1. ordered HfS<sub>1.5</sub>Se<sub>0.5</sub> [P3m1, #156]: PBE+D3(BJ) hole mass (harmonic mean over directions) 0.298 m_e
2. CsCl-type InSe [Pm-3m, #221]: PBEsol volume 22.6 Å³ per atom
3. ordered Sn<sub>0.5</sub>Ge<sub>0.5</sub>O<sub>2</sub> [I-4m2, #119], under uniaxial strain of -1.2% in the [001] direction: PBE lowest optical phonon at the zone centre (negative if imaginary) 122.1 cm⁻¹
4. La<sub>2</sub>RuInO<sub>6</sub> [I4/m, #87]: MACE-MPA-0 (machine-learned potential) lowest optical phonon at the zone centre (negative if imaginary) -166.4 cm⁻¹
5. GaP, +3% shear deformation between [110] and [001]: PBEsol theoretical smallest direct gap 1.666 eV [observed: unstrained GaP (F-43m): smallest direct gap = 2.78 eV (E0 end point of the alloy series)]
6. Mn2SiTeO7 [Cm], -2.4% biaxial strain in the (001) plane, other dimensions held: WC net magnetic moment 0.73 μB per atom
7. rock-salt SnS [Fm-3m]: vdW-DF-cx volume 24.5 Å³ per atom [observed: volume = 24.39 Å³/atom (diffraction)]
8. Ba<sub>5</sub>V<sub>5</sub>O<sub>14</sub> [P-3m1, #164]: r2SCAN largest spin moment on one atom 2.220 μB
9. phenacite-type Ge<sub>3</sub>N<sub>4</sub>: PBEsol (remark: doubtful: it includes the strain energy of another functional's geometry) formation energy -0.19 eV per atom [observed: Ge3N4 (phase not stated): formation enthalpy = -61.9 kJ/mol, or -0.0917 eV/atom (298 K)]
10. AgNiAsCl [R3m, #160]: PET-OMat-S (machine-learned potential) lowest optical phonon at the zone centre (negative if imaginary) 25.34 cm⁻¹
11. ZnTe, under uniaxial strain of -3% in the [110] direction: PBE (remark: doubtful) mean electronic relative permittivity 9.037 [observed: unstrained ZnTe (F-43m): electronic permittivity = 7.28 (300 K)]
12. AgRu [P-6m2, #187]: PBEsol (remark: without LO-TO splitting) highest zone-center phonon frequency 216 cm⁻¹
13. MoSiC<sub>2</sub> [P6<sub>3</sub>mc, #186]: MACE-MPA-0 (machine-learned potential) lowest optical phonon at the zone centre (negative if imaginary) 80.56 cm⁻¹
14. Hg<sub>3</sub>PO<sub>4</sub>Br [P2<sub>1</sub>3, #198]: SevenNet-0+D3(BJ) (machine-learned potential) longitudinal speed of sound in a polycrystal 2.274 km/s, transverse speed of sound in a polycrystal 0.820 km/s, elastic Debye temperature 108.1 K
15. CdZn<sub>2</sub>S<sub>3</sub> [P3m1, #156]: Stillinger-Weber (force field) elastic constant C44 28.17 GPa, Poisson's ratio (Hill average) 0.315, longitudinal speed of sound in a polycrystal 5.392 km/s, transverse speed of sound in a polycrystal 2.801 km/s, elastic Debye temperature 336.4 K
16. Cd<sub>6</sub>S<sub>5</sub>Se [P3m1, #156]: PBEsol elastic constant C13 43.39 GPa, elastic constant C33 93.43 GPa, elastic constant C44 14.55 GPa, Poisson's ratio (Hill average) 0.369, longitudinal speed of sound in a polycrystal 4.077 km/s, transverse speed of sound in a polycrystal 1.859 km/s